Simulation summary

| formula | space group | case | experimental value | method | remark | result |
|---|---|---|---|---|---|---|
| TiO2(B) | C2/m | +2.4% biaxial strain in the (010) plane, other dimensions held | unstrained TiO2 (anatase, I41/amd): hole mass = 0.8 m_e | GGA-PBEsol | doubtful | m_h* (harmonic average over directions) 4.227 mₑ |
| Ba3In2O6 | I4/mmm | - | - | GGA-PBEsol | - | C33 154.9 GPa; C44 38.61 GPa; Poisson's ratio from the Hill-averaged bulk and shear moduli 0.329; longitudinal wave velocity of the polycrystalline aggregate 4.801 km/s; transverse sound velocity v_t of the polycrystalline aggregate 2.425 km/s; Debye temperature from elastic wave velocities 314.4 K |
| Ir2Si2Y | I4/mmm | at 3 GPa | Ir2Si2Y (P4/nmm) at ambient pressure: volume = 16.12 Å³/atom (293 K, diffraction) | r²SCAN | - | cell volume per atom 16.1 Å³/atom |
| Cu2O4Sn | Fd-3m | - | - | MACE-MPA-0 (machine-learned potential) | without LO-TO splitting | highest phonon wavenumber at q = 0 (without LO–TO splitting) 534 cm⁻¹ |
| ZrGeSi | C2/c | - | - | GGA-PBEsol | - | cell volume per atom 16.9 Å³/atom |
| O2PbSn | P4mm | - | - | rev-vdW-DF2 | - | C33 28.84 GPa; C44 23.05 GPa; Poisson's ratio from the Hill-averaged bulk and shear moduli 0.269 |
| rock salt niobium(IV) carbide | Fm-3m | -2.4% biaxial strain in the (001) plane | unstrained NbC (Fm-3m): zone-centre TO phonon = 17 THz (zone-centre optical mode, TO and LO not distinguished) | PET-OMat-S (machine-learned potential) | without LO-TO splitting | highest phonon wavenumber at q = 0 (without LO–TO splitting) 564 cm⁻¹ |
| AgAl3 | P4/mmm | -3% biaxial strain in the (001) plane | - | EAM (force field) | - | lowest optical phonon frequency at Γ (imaginary shown as negative) 91.64 cm⁻¹ |
| ordered Hf0.5Zr0.5N | C2 | on the lattice of HfNbN2 | - | rev-vdW-DF2 | - | density of electronic states g(E) within roughly 0.4 eV on either side of the Fermi level 0.281 states/eV per atom |
| K6S4Zn | P63mc | +0.75% uniaxial strain along [11-20] | - | GGA-PBEsol | - | average lateral strain -0.230 % |
| Pt3S3SeTe2 | - | 2D sheet | - | LDA | doubtful | E_vac − E_VBM 5.24 eV |
| MoReS2Te2 | Imm2 | - | - | r²SCAN | - | longest Re bond length in the first coordination shell 2.352 Å |
| HfN7Ti6 | C2/m | -0.8% uniaxial strain along [001] | - | r²SCAN | - | unit-cell parameter a 13.26 Å; cell length b 3.035 Å; c-axis length 7.369 Å; mass per unit volume 6.808 g/cc; average nearest-neighbor distance ⟨d_NN⟩ 2.107 Å; shortest N–neighbor distance in the first coordination shell 2.070 Å |
| HfO6SnSr2 | C2/m | at 4 GPa | - | GGA-PBEsol | without LO-TO splitting | highest phonon wavenumber at q = 0 (without LO–TO splitting) 811 cm⁻¹ |
| Ba2HgB2O6 | R-3m | - | - | MACE-MPA-0 (machine-learned potential) | - | cell volume per atom 14.7 Å³/atom |
| Fe10GdSi2 | Immm | - | - | PBE+U | - | cell volume per atom 12.7 Å³/atom |
| ordered CdSe0.2Te0.8 | I-4 | +1.5% uniaxial strain along [110] | unstrained CdSe0.2Te0.8 (alloy, F-43m): band gap = 1.43 eV (photoluminescence) | GGA-PBEsol | - | calculated E_gap 0.57 eV |
| Al2BaO6Zr | R32 | - | - | r²SCAN+D3(BJ)-ATM | - | cell volume per atom 10.8 Å³/atom |
| AgCuPdSn | Pm | +2.4% biaxial strain in the (100) plane, other dimensions held | - | SevenNet-0 (machine-learned potential) | - | energy difference ΔE with respect to the unstrained lattice 12.31 meV/atom; average in-plane stress (tensile positive) 4.551 GPa |
| Hf2Se3Te3Zr | Cm | +1% uniaxial strain along [010] | - | vdW-DF2 | - | density of electronic states g(E) within roughly 0.2 eV on either side of the Fermi level 0.164 states/eV per atom |
| LiNO2 | Imm2 | - | - | PBE0 | - | calculated E_gap 4.72 eV |
| purple plague (gold dialuminide) | - | - | volume = 18.00 Å³/atom (diffraction) | PET-OMAD-S (machine-learned potential) | - | cell volume per atom 18.0 Å³/atom |
| ordered AlAs0.25P0.75 | P-43m | -0.75% biaxial strain in the (111) plane | - | MACE-MPA-0 (machine-learned potential) | - | cell volume per atom 21.1 Å³/atom |
| ordered Sn0.25Ge0.75 | P3m1 | +1.5% biaxial strain in the (11-20) plane | - | GFN1-xTB (tight binding) | - | energy difference ΔE with respect to the unstrained lattice 4.114 meV/atom; average in-plane stress (tensile positive) 1.659 GPa |
| SbSe2Te2V | P2/m | -1% biaxial strain in the (100) plane | - | GGA-PBEsol | doubtful | energy difference ΔE with respect to the unstrained lattice 1.259 meV/atom |
| Al2B4N5P | Cm | +1.6% biaxial strain in the (001) plane, other dimensions held | - | rev-vdW-DF2 | - | energy difference ΔE with respect to the unstrained lattice 8.614 meV/atom; average in-plane stress (tensile positive) 7.305 GPa |
| TlGaTe2 | P4/mmm | - | - | GGA-PBE | - | density of electronic states g(E) within roughly 0.2 eV on either side of the Fermi level 0.586 states/eV per atom; ⟨v_F⟩ 4.981 10⁵ m/s |
| AsCr3Hf9W | P63/mmc | - | - | GGA-PBE | - | largest local spin magnetic moment μ_spin 0.000 μ_B |
| CuO2 | Cmcm | at 20 GPa | CuO2 (Fmmm) at ambient pressure: volume = 18.93 Å³/atom (diffraction) | PBE+D3(BJ) | - | cell volume per atom 8.3 Å³/atom |
| CaZn3S4 | P3m1 | - | - | LDA | - | cell volume per atom 20.7 Å³/atom |
| Mo3WS8 | - | sheet, +3.2% biaxial strain in its plane | - | GGA-PBE | - | average nearest-neighbor distance ⟨d_NN⟩ 2.434 Å; thickness d from the bottommost to the topmost atom 3.065 Å; shortest Mo–neighbor distance in the first coordination shell 2.434 Å; longest Mo bond length in the first coordination shell 2.443 Å |
| AlC2CdZr4 | P-6m2 | -1.5% biaxial strain in the (0001) plane | - | PET-OMAD-S (machine-learned potential) | - | cell volume per atom 17.0 Å³/atom |